Calculated properties

Crystal & Symmetry & Method & Remark & Result & measured \\
\hline
AgTl₂AsTe₂ & No. 119 & PET-MAD-S 1.6 (machine-learned potential) & - & mean atomic volume 33.7 A^3/atom & - \\
CaAg₂ & No. 12 & DFT (PBEsol) & - & mean atomic volume 22.3 A^3/atom & CaAg2 (Imma): volume = 23.05 Å³/atom (diffraction) \\
BaRuP & No. 129 & GAM & - & formation energy -0.68 eV/atom & - \\
CaMgZn₂Ga & No. 119 & DFT (PBEsol) & - & density of states within about 0.2 eV of the Fermi energy 0.475 states/eV per atom & - \\
Cu₂In₄SbAsTe₄ & No. 21 & DFT (r2SCAN) & - & density ρ 5.806 g/cm³; average nearest-neighbor distance 2.638 Å; cell parameter a 6.284 Å; b 18.74 Å; cell length c 6.282 Å; mean bond length between the As site and its 4 nearest neighbours 2.658 Å & - \\
ordered Hf₀.₂₅Zr₀.₇₅P & No. 221 & PET-OMAD-S (machine-learned potential) & - & mean atomic volume 17.8 A^3/atom & - \\
GaAlAsBi & No. 156 & DFT (PBEsol) & - & VRH shear modulus G 27.11 GPa; aggregate Young's modulus Y (VRH) 69.60 GPa; single-crystal elastic constant C11 93.14 GPa; single-crystal elastic constant C12 38.78 GPa; single-crystal elastic constant C13 27.51 GPa; single-crystal elastic constant C33 109.0 GPa & - \\
magnesium metaborate & No. 66 & DFT (r2SCAN) & without LO-TO splitting & highest Γ-point phonon frequency 1268 1/cm & - \\